Within HSE06, the (110) RbKCl2 surface in Fm-3m (5.4 Å film) is found to have a mean distance to the nearest neighbour of 3.234 Å, a distance between the film's outermost nuclei of 2.874 Å and a shortest distance between two atoms of 3.184 Å. Within TASK, Ta substituting for Ge in kesterite Cu2ZnGeS4 in I-4 (1 in 4) is found to have a calculated widest gap near the Fermi level of 0.771 eV and a calculated gap between filled and empty levels of 0.088 eV. Experiment gives undoped Cu2ZnGeS4 (I-4) a band gap of 2.11 eV (10 K, optical transmission). Within r2SCAN+D3(BJ), the point defect Cl_S (site 2 of 3) in Hf3Sn2S3Se7 in P3m1 (1 in 9) is found to have a lattice constant a of 3.740 Å, a lattice constant c of 30.74 Å, a mean distance from the doped site to its 3 nearest neighbours of 2.725 Å and a change in volume per atom of 0.005 %. the (101) MgIn2Po4 surface in I-42m (5.7 Å film) was studied in HSE06, where its calculated band gap equals 1.40 eV. MgYSc2Zn4 in R-3m was studied in r2SCAN, where its density of states within about 0.4 eV of the Fermi level equals 0.598 states/eV per atom. The neutral point defect Vac_Zr (next to 3 C) in Zr3InCN in P-3m1 (36-atom cell, from the pure elements) was studied in HSE06 (remark: doubtful: it includes the strain energy of another functional's geometry), where its formation energy equals 5.72 eV. Within HLE17, the (0001) Co2Si3 surface in P-3m1 (13.9 Å film) is found to have a net magnetic moment of 0.11 μB per atom. the (100) HfNb4N5 surface in I4/m (7.0 Å film) was studied in r2SCAN+SOC, where its calculated band gap equals 0.00 eV. Within r2SCAN, Nb5Ag in P2/m is found to have a density of states within about 0.4 eV of the Fermi level of 0.937 states/eV per atom. Ti8Al2CN3O2 in Cm was studied in r2SCAN+rVV10 (remark: doubtful: it includes the strain energy of another functional's geometry), where its energy of mixing from Ti4AlC2O and Ti4AlN2O in the P-6m2 structure equals -13.30 meV/atom. Within MACE-MPA-0 (machine-learned potential), Cu3NiTeSe3 in R3m is found to have a shear modulus (Hill average) of 11.82 GPa, a Young's modulus (Hill average) of 30.24 GPa, a highest zone-centre vibration of the computed cell of 201.7 cm⁻¹, an energy of mixing from Cu3NiTe4 and Cu3NiSe4 in the P-43m structure of -8.651 meV/atom, a Poisson's ratio (Hill average) of 0.280 and a longitudinal speed of sound in a polycrystal of 2.610 km/s. Within HSE06, Lu substituting for Sc (site 1 of 2) in YSc4In2N7 in C2/m (25% Lu) is found to have a lattice constant a of 10.74 Å, a lattice constant b of 3.286 Å, a lattice constant c of 9.901 Å, a mean distance from the doped site to its 6 nearest neighbours of 2.334 Å and a change in volume per atom of 2.559 %.